tetragonal La$_2$Ni$_3$IrAs$_4$ (No. 115)
functional: r2SCAN
atomic volume: 17.5 Å³ per atom

monoclinic Cs$_2$YPu$_3$O$_{12}$ (No. 12)
functional: r2SCAN
atomic volume: 18.8 Å³ per atom

orthorhombic RbHg$_2$AlSe$_4$ (No. 23)
functional: r²SCAN+rVV10
atomic volume: 29.6 Å³ per atom

monoclinic CuMn$_5$Br$_{12}$ (No. 12)
functional: r²SCAN+U+rVV10
atomic volume: 26.4 Å³ per atom

BaGa3Sn (I4mm)
functional: r2SCAN
atomic volume: 24.9 Å³ per atom

monoclinic Rb$_5$OsO$_6$ (No. 12)
functional: r2SCAN
atomic volume: 18.9 Å³ per atom

rhombohedral Na$_6$AmO$_6$ (No. 148)
functional: r2SCAN
atomic volume: 13.8 Å³ per atom

monoclinic Y$_2$SnCl$_8$ (No. 12)
functional: r²SCAN+rVV10
atomic volume: 25.6 Å³ per atom

monoclinic C$_{19}$H$_{18}$O (No. 9)
functional: r²SCAN+rVV10
atomic volume: 9.1 Å³ per atom

monoclinic Ag$_5$Hg$_4$P$_8$Cl$_5$ (No. 12)
functional: r2SCAN
atomic volume: 22.2 Å³ per atom

KSrCu2F8 (I-4)
functional: r2SCAN
atomic volume: 13.7 Å³ per atom

triclinic Tl$_2$HAsO$_4$ (No. 1)
functional: r2SCAN
atomic volume: 17.7 Å³ per atom

orthorhombic PaCm$_2$O$_6$ (No. 71)
functional: r2SCAN
atomic volume: 13.4 Å³ per atom

Cs3 Se6 Sr2 U1 (No. 12)
functional: r²SCAN+rVV10
atomic volume: 34.8 Å³ per atom

orthorhombic tribromofluoromethane (No. 62)
functional: r²SCAN+rVV10
atomic volume: 25.2 Å³ per atom

LaCu7Zn5 (Imm2)
functional: r2SCAN
atomic volume: 14.3 Å³ per atom

La4Au3O4Cl (Amm2)
functional: r2SCAN
atomic volume: 20.6 Å³ per atom

hexagonal Hf$_6$MnGe$_2$ (No. 189)
functional: r2SCAN
atomic volume: 19.3 Å³ per atom

HfTi2Pt9 (P4/mmm)
functional: r2SCAN
atomic volume: 15.4 Å³ per atom

orthorhombic Y$_5$RuRh$_2$ (No. 55)
functional: r2SCAN
atomic volume: 23.9 Å³ per atom

orthorhombic BaAl$_2$Te$_4$ (No. 66)
functional: r²SCAN+rVV10
atomic volume: 35.2 Å³ per atom
lab value: BaAl2Te4 (P4/nbm): volume = 34.77 Å³/atom (diffraction)

tetragonal Sc$_2$Ir$_5$P$_2$ (No. 123)
functional: r2SCAN
atomic volume: 15.0 Å³ per atom

tetragonal CsTlTcF$_6$ (No. 102)
functional: r2SCAN
atomic volume: 22.2 Å³ per atom

monoclinic CuTcCl$_6$ (No. 12)
functional: r²SCAN+U+rVV10
atomic volume: 22.7 Å³ per atom

orthorhombic V$_2$RhPt (No. 65)
functional: r2SCAN
atomic volume: 13.8 Å³ per atom

trigonal RbBiVI$_6$ (No. 149)
functional: r²SCAN+U+rVV10
atomic volume: 44.0 Å³ per atom

YSnBi2 (P4/mmm)
functional: r²SCAN+rVV10
atomic volume: 28.8 Å³ per atom

cubic MnAg$_7$ (No. 225)
functional: r2SCAN
atomic volume: 17.2 Å³ per atom

orthorhombic cobalt(III) phosphate (No. 29)
functional: r²SCAN+U
atomic volume: 14.9 Å³ per atom

trigonal SrMn$_2$Cl$_6$ (No. 162)
functional: r²SCAN+U+rVV10
atomic volume: 25.5 Å³ per atom

orthorhombic Mn$_2$FeS$_4$ (No. 74)
functional: r2SCAN
atomic volume: 18.6 Å³ per atom

C10H8CuN2O6V2 (P-1)
functional: r²SCAN+rVV10
atomic volume: 10.3 Å³ per atom